Within PBEsol, Mg₆SeTe₅ (Cm) is found to have a calculated smallest direct gap of 2.172 eV.

BiMn₂SbO₆ (Cm) was studied in PET-OMat-S (machine-learned potential), where its bulk modulus equals 76 GPa.

Within vdW-DF, YAl₃O₆ (C2/m) is found to have a mean electron mass of 0.41 electron masses.

Within PBEsol, Cu₂ZnO₄ (I4₁/amd) (-1.5% isotropic strain within the (100) plane) is found to have a calculated smallest direct gap of 0.402 eV.

Within PET-OMat-S (machine-learned potential), CoPtSi₂ (Pmc2₁) is found to have a volume of 13 Å³ per atom.

Within r2SCAN, In₃GaSbAs₃ (Pmm2) (+1% isotropic strain within the (001) plane) is found to have a lattice constant a of 4.353 Å, a lattice constant b of 4.379 Å, a lattice constant c of 12.13 Å, a density of 5.461 g/cm³, a mean distance to the nearest neighbour of 2.627 Å and a shortest distance from As to its first shell of neighbours of 2.546 Å.

Sn₃N₄ (I-43d) was studied in PBE (remark: doubtful: the gap is so narrow that the bands may be inverted), where its hole mass (harmonic mean over directions) equals 1.990 m_e.

Zn₂Ta₂O₇ (Fd-3m) (constrained to the Cd₂Ta₂O₇ lattice) was studied in PBEsol, where its calculated smallest direct gap equals 1.741 eV.

Within LDA, MnPTe3 (C2/m) is found to have a density of states within about 0.2 eV of the Fermi level of 0.513 states/eV per atom and a largest spin moment on one atom of 3.030 μB.

CeTi2Ge2Sb (P4mm) was studied in PBE, where its net moment equals 0.2 μB per atom.

Within PBE, AuCu3OS (R3m) is found to have a lowest optical phonon at the zone centre (negative if imaginary) of 27.67 cm⁻¹.

Within r2SCAN, K₃MnNiO₄ (Cmcm) is found to have a net moment of 0.4 μB per atom.

Within PBEsol, Cr₃GaO (Pm-3m) (under 15 GPa pressure) is found to have a density of states within about 0.2 eV of the Fermi level of 0.884 states/eV per atom.

Within optB88-vdW, Ta₃Ge (Pm-3n) (constrained to the V₃Ge lattice) is found to have a density of states within about 0.2 eV of the Fermi level of 0.914 states/eV per atom.

Within PBE, ordered Sn₀.₅Ge₀.₅O₂ (P2₁/c) is found to have a lattice constant a of 5.541 Å, a lattice constant b of 4.693 Å, a lattice constant c of 5.556 Å, a density of 6.351 g/cm³, a mean distance to the nearest neighbour of 1.936 Å and a β of the conventional cell of 112.5 °.

AuIn₂ (Fm-3m) was studied in LDA, where its volume equals 23 Å³ per atom. Measurements on it find a volume of 22.91 Å³/atom (diffraction).

GeSc2Se2Te2 (Imm2) was studied in HSE06, where its calculated smallest direct gap equals 1.068 eV.

Ta₃Nb₃C₂P₄ (P-3m1) was studied in r2SCAN, where its energy of formation equals -0.5 eV per atom.

ordered W₀.₅Mo₀.₅Te₂ (P-6m2) was studied in r2SCAN+D3(BJ)-ATM, where its energy of formation equals -0.2 eV per atom.

Within PET-OMAD-S (machine-learned potential), ZrNb₃Mo₂N₆ (P3m1) (remark: without LO-TO splitting) is found to have a top optical phonon of 720 cm⁻¹.

Within PBEsol, Hg2SSe (P3m1) (+2.4% biaxial strain in the (0001) plane, other dimensions held) (remark: without LO-TO splitting) is found to have a top optical phonon of 227 cm⁻¹.

LuFe₄Al₈ (I4/mmm) (under 4 GPa pressure) was studied in SevenNet-l3i5 (machine-learned potential), where its volume equals 14 Å³ per atom. When LuFe4Al8 (I4/mmm) at ambient pressure is measured, the volume is 14.77 Å³/atom (diffraction).

hexagonal GdH₃O₃ (+1% isotropic strain within the (0001) plane) was studied in PBE, where its net moment equals 1.0 μB per atom. In experiments on unstrained GdH3O3 (P63/m), the saturation moment per atom is 0.9986 μB (powder, in a saturating field, 2 K, SQUID magnetisation).

TiO₂ (P3₁21) (+0.8% strain applied along the [1-100] axis) was studied in GFN1-xTB (tight binding), where its energy relative to the unstrained cell equals 0.159 meV/atom and its uniaxial stress, positive in tension equals 0.376 GPa.